Simulation summary

Calculations on WHfS4 [No. 164] with r²SCAN+D3(BJ) yield a V/N of 19.9 A^3/atom.

Calculations on Y2TaNbO8 [No. 21] (under 1.5 GPa) with DFT (PBE) yield a V/N of 14.8 A^3/atom.

Calculations on HfW3Si3Ge [Pm] with DFT (PBE) yield a formation enthalpy of -0.10 eV per atom.

With DFT (PBE), we obtain for MgAu3 [No. 194] a V/N of 17.8 A^3/atom. In experiments on MgAu3 (Cmcm), the volume is 16.92 Å³/atom (diffraction).

Calculations on a sheet of SnBiSbS4 with DFT-LDA (remark: doubtful) yield a conduction band minimum below the vacuum level of 5.53 eV.

Calculations on α-Ta2C (-1.2% equibiaxial strain in (0001)) with DFT (PBEsol) (remark: doubtful) yield a mean carrier speed at the Fermi energy of 3.924 10⁵ m/s.

With PET-OMat-S (machine-learned potential), we obtain for Hf2N [No. 136] a formation enthalpy of -1.30 eV per atom.

Calculations on Al2InGaO6 [No. 187] with DFT (PBEsol) yield an electron effective mass of 0.26 m_e.